Na2SrS2 in P-3m1
functional: GGA-PBEsol
remark: doubtful
mh* (harmonic average over directions): 1.610 m0

V2FeIr9 in P4/mmm
functional: GGA-PBEsol
remark: not the ground state
magnetization M: 0.28 Bohr magnetons per atom

Hg5MgTe6 in P3m1, uniaxial ε_[11-20] = +1.5%, ε⊥ = 0
functional: PBEsol+D3(BJ)
elastic strain energy: 1.818 meV/atom
uniaxial normal stress (compression negative): 1.157 GPa

C4H4GaI3N2 in P-1, -1.6% (001) biaxial strain
functional: rVV10
average volume per atom: 18.8 Å³ per atom
measured: unstrained C4H4GaI3N2 (P-1): volume 19.56 Å³/atom (123 K, diffraction)

Ge6S5 in C2/m
functional: GGA-PBEsol
density of states within about 0.4 eV of the Fermi energy: 0.312 states/eV per atom

Mn4TaNbO9 in P3c1, on the lattice of Mg4TaNbO9
functional: r²SCAN
max. atomic spin moment ms: 4.468 μB

Sn5Ge10Pb in P3m1
functional: r²SCAN
average volume per atom: 27.7 Å³ per atom

MnFe2Si3 in Cmmm, on the lattice of MnFe2Ge3
functional: GGA-PBEsol
magnetization M: 0.75 Bohr magnetons per atom